[r²SCAN+U] delafossite ScCuO₂ in R-3m: calculated smallest direct gap = 3.01 eV; vs observed: optical gap = 3.88 eV (3-layer polytype, powder, UV-vis absorption spectra)
[HSE06 hybrid DFT] orthorhombic NaLiMg₂AlP₃O₁₂ in Iba2: calculated smallest direct gap = 7.14 eV
[HSE06 hybrid DFT] trigonal ZnLaSiH in P3m1: formation enthalpy = -0.69 eV/atom
[Boltzmann equation in r²SCAN+U] cubic NiN₂O₆ in Pa-3, temperature: 300: mean relative phonon linewidth at 300 K (BTE, r2SCAN+U) = 3.80 %, κ_C/(κ_P + κ_C) at T = 300 K (r2SCAN+U phonon BTE) = 23.00 %
[r2SCAN meta-GGA] orthorhombic Mg₂GeS₄ in Cmcm: formation enthalpy = -1.07 eV/atom
[r2SCAN meta-GGA] (10-1)-oriented monoclinic Nb₂HfO₇ surface in C2/c: IP = 7.89 eV
[r²SCAN+rVV10] rhombohedral In₄CdAg₃ in R-3m: net magnetization = 0.00 μB per atom
[HSE06 hybrid DFT] orthorhombic Mg₃Rb₂Cs₂Br₄Cl₆ in Cmce: calculated smallest direct gap = 5.85 eV, calculated band gap with SOC = 5.69 eV
[r2SCAN meta-GGA] rhombohedral GaMn₂SrAs₃ in R3m: net magnetization = 0.00 μB per atom
[r2SCAN meta-GGA] orthorhombic Fe₂CsTe₂ in Cmmm (remark: the magnetic order is undecided): largest local moment = 3.11 Bohr magnetons, μ_0M_s = 0.00 T
[r2SCAN meta-GGA] monoclinic HfAl₂MgN₄ in Pc: average volume per atom = 12.0 Å3/atom
[r²SCAN+rVV10] tetragonal Al₂MgSiP₄ in I-4, temperature: 300: maximum directional lattice thermal conductivity at 300 K from the Boltzmann transport equation with r2SCAN = 45.13 W/(m K), average lattice thermal conductivity κ_L at 300 K without isotope scattering (Boltzmann transport equation, r2SCAN) = 43.86 W/(m K), r2SCAN BTE 4ph share of heat-carrying phonon scattering at T = 300 K = 7.4 %, κ-weighted median phonon MFP (r2SCAN, BTE, 300 K) = 234.0 nm, κ_ph,a (300 K, r2SCAN BTE) = 45.13 W/(m K), phonon thermal conductivity along b at 300 K from r²SCAN Boltzmann transport calculations = 45.13 W/(m K)
[r²SCAN+rVV10] orthorhombic GaBi₂O₅ in Cmc2₁: crystal density = 8.48 g/cm3, E_coh = 4.20 eV/atom, total DOS at the Fermi energy = 0.18 per eV per atom
[Boltzmann equation in PET-MAD, on a structure that the potential relaxed and DFT didn't] monoclinic VLaO₄, temperature: 300: proportion of lattice thermal conductivity due to interband phonon tunnelling at 300 K (Boltzmann transport, machine-learned interatomic potential) = 21.73 %, 4ph share of the total scattering rate of heat-carrying phonons at 300 K (phonon BTE with an ML potential) = 6.6 %, phonon mean-free-path at a normalised accumulated thermal conductivity of 0.5 at 300 K (Peierls–Boltzmann equation, ML interatomic potential) = 6.9 nm, MLIP lattice thermal conductivity in the a direction at 300 K from the phonon BTE = 1.99 W/(m K), BTE-calculated LTC along the b axis at 300 K using a machine-learning force field (MLFF) = 1.84 W/(m K), phonon thermal conductivity along the c axis at 300 K from the BTE with an ML potential = 2.24 W/(m K)
[r2SCAN meta-GGA] (201)-oriented orthorhombic RuTiSi surface in Pnma: workfunction = 4.24 eV
[r2SCAN meta-GGA] (10-10)-oriented hexagonal WScC₂ surface in P6₃/mmc: surface formation energy = 2.07 J m⁻²
[Boltzmann equation in PET-MAD, on a structure that the potential relaxed and DFT didn't] CaBe2As2 in P-3m1, temperature: 300, grain: 50: average lattice thermal conductivity at 300 K for a grain size of 50 nm (BTE, machine-learning potential) = 11.90 W/(m K)
[perturbation theory (r²SCAN)] tetragonal ZnAg₂SiTe₄ in I-42m, temperature: 600, bands: hse06, carriers: electrons, doping: 19: ion-clamped dielectric constant passed to AMSET = 9.7
[r2SCAN meta-GGA] orthorhombic Ga₃ZnCdAs₃S₂ in Pmn2₁: formation enthalpy = -0.61 eV/atom
[a fit to the RPA's screening (on r²SCAN's bands)] trigonal CdGeTe₂ in P3m1: inverse range of the dielectric screening = 1.16 Å⁻¹
[r2SCAN meta-GGA] Sc2TaReC4 in P63/mmc: crystal density = 9.37 g/cm3, energy above the convex hull of competing phases = 22 meV atom⁻¹, E_coh = 7.37 eV/atom, total DOS at the Fermi energy = 0.07 per eV per atom
[r2SCAN meta-GGA] Sc2S in P-3m1: average volume per atom = 20.7 Å3/atom
[r²SCAN+rVV10] (103)-oriented tetragonal SnCo₂Ti₂Te surface in I-42d, ISPIN = 1: surface formation energy = 2.22 J m⁻²
[r²SCAN+rVV10] rhombohedral IrGaSe₃ in R3m: average volume per atom = 21.9 Å3/atom